Calculations on La₄CoIn [F4̄3m, cubic] with GGA-PBE yield a largest spin moment on one atom of 0.000 μB.
With LDA, we obtain for CdZnSeTe [Pmm2, orthorhombic] (-2% biaxial strain in the (001) plane) (remark: without LO-TO splitting) a top optical phonon of 199 cm-1.
With PBE+D3(BJ), we obtain for HfTiPtSe₆ [P3m1, trigonal] (+1.5% biaxial strain in the (0001) plane) a volume of 22.3 Å³/atom.
With GFN1-xTB (tight binding), we obtain for Bi₂Te₃ [R3̄m, rhombohedral] (+0.5% biaxial strain in the (0001) plane) a volume of 30.4 Å³/atom. Measurements on unstrained Bi2Te3 (R-3m) find a volume of 33.95 Å³/atom (diffraction).
Calculations on Hf₄ZrN₅ [I4/mmm, tetragonal] (-2% biaxial strain in the (001) plane) with LDA (remark: doubtful) yield an energy relative to the unstrained cell of 23.07 meV/atom.
Calculations on SrTiO₃ [P6₃/mmc, hexagonal] with PBEsol0 (remark: doubtful: differences from other cells or methods may come from unequal k-meshes, smearings or other settings) yield a computed band gap of 4.03 eV. Measurements on SrTiO3 (perovskite) find a band gap of 3.2 eV (n-type anode, band-gap light photon energy).
Calculations on ScSnSe₂I [I4̄m2, tetragonal] (+1% uniaxial strain along [001]) with GGA-PBE yield a mean transverse strain of -0.301 %.
With mBJ, we obtain for MnCdTe2 [R3m] (remark: not the ground state) a net moment of 1.25 μB/atom.
Calculations on InSb [Pmmn, orthorhombic] with LDA yield a density of states within about 0.2 eV of the Fermi level of 0.615 states/eV per atom and a mean Fermi velocity of 8.064 10⁵ m/s.
With GGA-PBE, we obtain for Ta₃NbC₂N₂ [P3m1, trigonal] (+2% uniaxial strain along [0001]) a density of states within about 0.2 eV of the Fermi level of 0.588 states/eV per atom, an energy relative to the unstrained cell of 3.919 meV/atom and a uniaxial stress, positive in tension of 4.801 GPa.
Calculations on Sr₂HfRuO₆ [I4/m, tetragonal] with MACE-MPA-0 (machine-learned potential) (remark: without LO-TO splitting) yield a top optical phonon of 730 cm-1.
With GGA-PBEsol, we obtain for MgS [P6₃mc, hexagonal] (at 3 GPa) a volume of 21.5 Å³/atom. In the lab, MgS (Fm-3m) at ambient pressure shows a volume of 17.61 Å³/atom (diffraction).
Calculations on Ca2ZrPbO6 [P4/mmm] with LDA yield an elastic constant C13 of 77.99 GPa, an elastic constant C33 of 321.5 GPa, an elastic constant C44 of 48.61 GPa, a Poisson's ratio (Hill average) of 0.308, a longitudinal speed of sound in a polycrystal of 6.703 km/s and a transverse speed of sound in a polycrystal of 3.530 km/s.
Calculations on MgSr₂TeO₆ [P4/mmm, tetragonal] (P4/mmm order with 33% unlike pairs) with GGA-PBEsol yield a volume of 12.9 Å³/atom.
With GGA-PBE, we obtain for TiAl [R3̄m, rhombohedral] a volume of 16.8 Å³/atom.
Calculations on HfZrSe4 [P-4m2] with GGA-PBE (remark: doubtful) yield a lowest optical phonon at the zone centre (negative if imaginary) of -49.57 cm⁻¹.